Benchmark for Sm2O3 (Ia-3)

Young's modulus. Calculations give 149 GPa with DFT (PBEsol) and 152 GPa with r2SCAN meta-GGA. In the lab it is 183 GPa (cubic).

Volume. Calculations give 16.28 Å³/atom with HSE06 hybrid DFT, 16.05 Å³/atom with DFT (PBEsol) and 16.34 Å³/atom with r2SCAN meta-GGA. Measurements give 16.25 Å³/atom (diffraction).

Highest zone-center phonon (calculated without LO-TO splitting). Calculations give 566 cm⁻¹ with r2SCAN meta-GGA. Measurements give 554 cm⁻¹ (powder, Raman).